First-principles data

Formula & Symmetry & System & Functional & Result & observed \\
\hline
rock-salt tantalum monocarbide & No. 225 & +3.6% [001] uniaxial strain & GGA-PBEsol & electronic density of states near the Fermi level (within about 0.2 eV) 0.322 states/eV per atom; Fermi velocity averaged over the Fermi surface 9.395 10⁵ m/s; intraband plasma frequency ω$_{p}$ (isotropic average) 8.138 eV; intraband plasma frequency ω$_{p}$ (E ∥ ab) 8.223 eV; Drude plasma frequency for light polarized along c 7.966 eV; direction-averaged ρλ 7.085 10⁻¹⁶ Ω m² & unstrained TaC (Fm-3m): plasma energy 7.9 eV (fit to optical phase data) \\
LaCu$_{2}$Si$_{2}$ & No. 139 & - & GGA-PBE & electronic density of states near the Fermi level (within about 0.2 eV) 0.264 states/eV per atom & - \\